{"compound": "Ba2SrTi3O9", "space_group": "Cmmm", "system": "at 8 GPa", "method": "r²SCAN", "volume [Å³ per atom]": 12.0}
{"compound": "IrPt3Si4", "space_group": "Pm", "system": "(001)-plane biaxial strain: -2.25%, cell clamped out of plane", "method": "PBE", "DOS near E_F (about ±0.2 eV) [states/eV per atom]": 0.227, "strain energy [meV atom⁻¹]": 22.22, "average in-plane stress (tensile positive) [GPa]": -11.11}
{"compound": "CeZrNi4", "space_group": "F-43m", "system": "-1% biaxial strain in the (001) plane", "method": "PBEsol", "volume [Å³ per atom]": 14.0}
{"compound": "MnZnS2", "space_group": "Cm", "system": "under biaxial strain of +1% in the (001) plane", "method": "r2SCAN+rVV10", "magnetization M [μ_B/atom]": 0.00}
{"compound": "GdCo3Si2", "space_group": "Imma", "method": "PBE+U", "formation enthalpy [eV per atom]": -0.69}
{"compound": "Cd2SbTaAs4", "space_group": "Pmm2", "method": "r²SCAN", "formation enthalpy [eV per atom]": -0.03}
{"compound": "LiIn", "space_group": "Fd-3m", "method": "PBE", "softest optical mode frequency at q = 0 (negative if unstable) [cm^-1]": 124.5}
{"compound": "ordered W0.5Mo0.5O3", "system": "two-dimensional crystal, uniaxial Δa/a_0 = +1.5%, with a the shortest lattice vector", "method": "PBE", "average electron effective mass [m₀]": 0.51}
{"compound": "Na2GeO3", "space_group": "Cmc21", "method": "PBEsol", "volume [Å³ per atom]": 13.9, "lab value": "volume 13.83 Å³/atom (diffraction)"}
{"compound": "MoSTe", "space_group": "R3m", "system": "under biaxial strain of +2.4% in the (0001) plane", "method": "vdW-DF-cx", "softest optical mode frequency at q = 0 (negative if unstable) [cm^-1]": 160.5}
{"compound": "Cu2GaAlO4", "space_group": "C2/m", "method": "GW (G0W0@PBEsol)", "calculated E_gap [eV]": 2.36, "lab value": "CuAl0.5Ga0.5O2 (alloy, R-3m): band gap 2.84 eV (optical absorption)"}
{"compound": "ZrSi", "space_group": "Cmmm", "method": "PET-OMat-S (machine-learned potential)", "volume [Å³ per atom]": 18.2, "lab value": "ZrSi (Cmcm): volume 17.49 Å³/atom (diffraction)"}